First-principles data

NaLiMgCl4 (P2/m)
functional: SCAN+rVV10
atomic volume: 20.8 Å³ per atom

TiHfCSb (P-6m2)
functional: HSE03+SOC
atomic volume: 16.0 Å³ per atom

Au2Pt (C2/m), +1.2% uniaxial strain along [100]
functional: CHGNet 0.3.0 (machine-learned potential)
atomic volume: 17.3 Å³ per atom

aluminum orthophosphate (P2_1), -2.4% biaxial strain in the (001) plane
functional: r2SCAN+D3(BJ)-ATM
atomic volume: 14.2 Å³ per atom
measured: unstrained AlPO4 (P3121): volume = 12.89 Å³/atom (diffraction)

Ta3HfSi2 (Fmm2)
functional: r2SCAN meta-GGA
atomic volume: 16.5 Å³ per atom

nickel pyroarsenate (C2/m), at 15 GPa
functional: HSE06 hybrid DFT
atomic volume: 10.6 Å³ per atom
measured: Ni2As2O7 (P1) at ambient pressure: volume = 11.44 Å³/atom (295 K, diffraction)

Al3InSe4 (Pm-3m), +1.6% uniaxial strain along [110]
functional: HSE06 hybrid DFT
atomic volume: 21.5 Å³ per atom

HfTiZrSn (P4mm)
functional: r2SCAN meta-GGA
atomic volume: 20.9 Å³ per atom

CoIrRuNb (Pmmm)
functional: r2SCAN meta-GGA
atomic volume: 13.8 Å³ per atom

Sn2AgAuBa (F222)
functional: GGA-PBEsol
atomic volume: 25.9 Å³ per atom

CuAgF6 (R-3)
functional: r2SCAN meta-GGA
atomic volume: 12.5 Å³ per atom

Mo5Nb (Cmmm)
functional: PET-OMat-S (machine-learned potential)
atomic volume: 16.2 Å³ per atom

In3B3As2Sb4 (P3m1)
functional: GGA-PBEsol
atomic volume: 22.6 Å³ per atom

2H-silicon carbide (P6_3mc), -4.5% uniaxial strain along [0001]
functional: Vashishta (force field)
atomic volume: 10.0 Å³ per atom
measured: unstrained SiC (P63mc): volume = 10.34 Å³/atom (diffraction)

Ga3AlP2Sb2 (R3m), -1.2% uniaxial strain along [11-20]
functional: r2SCAN meta-GGA
atomic volume: 24.4 Å³ per atom

CaZr2Co2 (I4/mmm)
functional: HISS
atomic volume: 19.7 Å³ per atom